Formula  Space group  Theory  Lowest optical phonon frequency at Γ (imaginary shown as negative) [cm⁻¹]  Orientation-averaged phonon thermal conductivity at 300 K [W/mK]  κL (⊥ c, 300 K) [W/mK]  Phonon thermal conductivity along the c-axis at 300 K [W/mK]  Average κL at 300 K (isotopically pure) [W/mK]  expt.
CaZn2P2  P-3m1  GGA-PBEsol  89.09  6.964  7.861  5.169  7.203  thermal conductivity = 3.3 W/(m K) (295 K, experimental lattice thermal conductivity)